Calculated properties

Task: estimate the GW (G0W0 from PBE) result for GaAl2Sb3 in P3m1.
Answer: theoretical direct band gap 0.812 eV

Q: What does r2SCAN meta-GGA give for hexagonal Rb3Sb in P63/mmc (-4.5% uniaxial strain along [1-100], other dimensions held)?
A: The theoretical direct band gap is 0.650 eV.
Measurements on Rb3Sb (cubic, Li3Bi type, Fm-3m) find a band gap of 1.0 eV (p-type).

Task: estimate the GLLB-SC result for trigonal ordered Ge0.25Si0.75 in #156 (at a pressure of 2 GPa).
Answer: theoretical direct band gap 1.180 eV

Task: estimate the HSE06@PBE result for trigonal ordered Ga0.5Al0.5N in #156 (+3% biaxial strain parallel to (0001), zero out-of-plane strain).
Answer: theoretical direct band gap 3.675 eV

Q: What does GGA-PBEsol give for tetragonal ordered Ba0.5Sr0.5HfO3 in #123 (-3% biaxial strain parallel to (110))?
A: The theoretical direct band gap is 3.542 eV.

Q: What does HSE06@PBE give for MgH2 in Pnma?
A: The theoretical direct band gap is 4.392 eV.

Q: What does PBE0@PBE give for monoclinic ordered W0.5Mo0.5Se2 in #9?
A: The theoretical direct band gap is 2.219 eV.
When W0.5Mo0.5Se2 (alloy, P63/mmc) is measured, the smallest direct gap is 1.6 eV (80 K, reflectance).

Task: estimate the HSE06@PBE result for orthorhombic Al2InN3 in #36 (+3% biaxial strain parallel to (001)).
Answer: theoretical direct band gap 2.884 eV

Q: What does rVV10 give for rhombohedral ordered Sn0.3Si0.7 in #160 (remark: doubtful: the gap is so narrow that the bands may be crossed or inverted)?
A: The theoretical direct band gap is 0.048 eV.

Q: What does GGA-PBEsol give for monoclinic Sc5InN6 in #12?
A: The theoretical direct band gap is 1.474 eV.

Q: What does LDA (VWN) give for AuInCl4 in C2/m (at 2 GPa)?
A: The theoretical direct band gap is 0.895 eV.

Q: What does B3LYP give for trigonal In5GaSb6 in #156 (remark: doubtful: the run may have ended in a false, metastable or unconverged electronic or spin state)?
A: The theoretical direct band gap is 0.411 eV.

Q: What does PW91 give for orthorhombic ZrSnSi2O8 in #71 (-4.5% biaxial strain parallel to (001))?
A: The theoretical direct band gap is 3.453 eV.

Task: estimate the r2SCAN+D3(BJ) result for hexagonal ordered In0.5Ga0.5S in #186 (+3% biaxial strain parallel to (0001), zero out-of-plane strain).
Answer: theoretical direct band gap 0.997 eV

Task: estimate the GGA-PBEsol result for tetragonal ordered Cs0.5Rb0.5PbI3 in #123 (at the lattice parameters of CsRbPb2Br6).
Answer: theoretical direct band gap 0.378 eV

Q: What does GGA-PBEsol give for CdPbSTe in R3m (on the lattice of CdHgSTe)?
A: The theoretical direct band gap is 1.616 eV.